HSEsol run on Cs2NaCrF6(110) surface [Fm-3m], 12.2 Å thick film finished: net moment = 0.30 μB/atom
PBEsol run on Y3Ag2Al7 [C2/m], aluminum-site gallium (Ga_Al) (6-fold site), 1-in-21 replacement finished: density of states within about 0.4 eV of the Fermi level = 0.370 states/eV per atom
r2SCAN run on Tl2MnBr6 [Fm-3m] finished: volume = 30.0 Å³/atom
HSE06 run on Ag2Te3Mo3O16 [C2], neutral O vacancy (site 6 of 8), 24-atom cell (remark: doubtful) finished: theoretical widest gap near the Fermi level = 2.115 eV; vs experiment: undoped Ag2Te3Mo3O16 (C2): band gap 2.85 eV
r2SCAN run on Au2Al(100) surface [Pnma], 10.2 Å thick film (remark: doubtful) finished: density of states within about 0.2 eV of the Fermi level = 0.325 states/eV per atom
LDA run on MgInCl3 [Pm-3m], neutral magnesium antisite on the indium site (Mg_In), 40-atom cell, μi = μi(pure element) (remark: doubtful: it includes the strain energy of another functional's geometry) finished: defect formation energy = 0.69 eV
vdW-DF-cx run on TiPdNiGa [F-43m] (remark: doubtful: it includes the strain energy of another functional's geometry) finished: energy of formation = -0.59 eV/atom
HSE06 run on MgZrRh(100) surface [P4/nmm], 9.7 Å thick film (remark: doubtful: it includes the strain energy of another functional's geometry) finished: surface energy = 1.80 J/m2
HSE06 run on SrRh2O6 [P-31m] finished: density of states within about 0.2 eV of the Fermi level = 0.350 states/eV per atom, spin polarisation near the Fermi level = -100 %, largest spin moment on one atom = 0.876 μB
r2SCAN run on MgNi6P4 [P-6m2] finished: density = 6.418 g/cm³, mean distance to the nearest neighbour = 2.284 Å, lattice constant a = 6.618 Å, lattice constant c = 3.413 Å, mean distance from P to its 6 nearest neighbours = 2.300 Å
HSE06 run on Mg4IrPtIn2(11-20) surface [P-6m2], 4.6 Å thick film finished: theoretical band gap = 0.00 eV
rev-vdW-DF2 run on BaPdZn2(11-20) surface [R3m], 8.8 Å thick film finished: density of states within about 0.2 eV of the Fermi level = 0.599 states/eV per atom